Calculations on Cl$_2$CsCu$_2$I in No. 11 with HSE06 hybrid DFT yield a computed VBM–CBM gap of 3.59 eV.
Calculations on Mg$_4$N$_5$Re in No. 87 with r2SCAN+rVV10 yield a computed VBM–CBM gap of 0.11 eV.
With HSE06 hybrid DFT, we obtain for GeKLaSe$_4$ in No. 4 a computed VBM–CBM gap of 2.52 eV.
With r2SCAN+rVV10, we obtain for Cl$_3$K$_2$Na in No. 164 a computed VBM–CBM gap of 5.76 eV.
Calculations on CaSn2F6 in Fmm2 with r2SCAN+rVV10 yield a computed VBM–CBM gap of 3.98 eV.
Calculations on F$_4$O$_4$Sr$_3$W in No. 121 with r2SCAN meta-GGA yield a computed VBM–CBM gap of 5.77 eV.
Calculations on BrClLa$_2$O$_2$ in No. 99 with HSE06 hybrid DFT yield a computed VBM–CBM gap of 5.49 eV.
With HSE06 hybrid DFT, we obtain for Cl$_4$Hg$_5$ in No. 12 a computed VBM–CBM gap of 2.44 eV.
Calculations on CrCsF$_6$ in No. 148 with HSE06 hybrid DFT yield a computed VBM–CBM gap of 2.79 eV.
Experimentally, BaIBr (Pnma) has a band gap of 5.58 eV (measured exciton peak). Calculations on barium bromoiodide in No. 160 with HSE06 hybrid DFT yield a computed VBM–CBM gap of 4.24 eV.
With HSE06 hybrid DFT, we obtain for Cs2GeSbAs in Ima2 a computed VBM–CBM gap of 1.27 eV.
Calculations on C$_2$CdO$_6$Pb in No. 148 with DD-r2SCANH with spin-orbit coupling yield a computed VBM–CBM gap of 6.20 eV.
Calculations on tetragonal scheelite erbium niobate with HSE06 hybrid DFT (remark: 4f levels left out) yield a computed VBM–CBM gap of 5.53 eV.
Calculations on L12 yttrium trialuminide with DFT (PBE) yield a computed VBM–CBM gap of 0.00 eV.
With DD-r2SCANH with spin-orbit coupling, we obtain for Na2Te in Fm-3m a computed VBM–CBM gap of 3.66 eV.
Calculations on BrCdF in No. 166 with HSE06 hybrid DFT yield a computed VBM–CBM gap of 3.71 eV.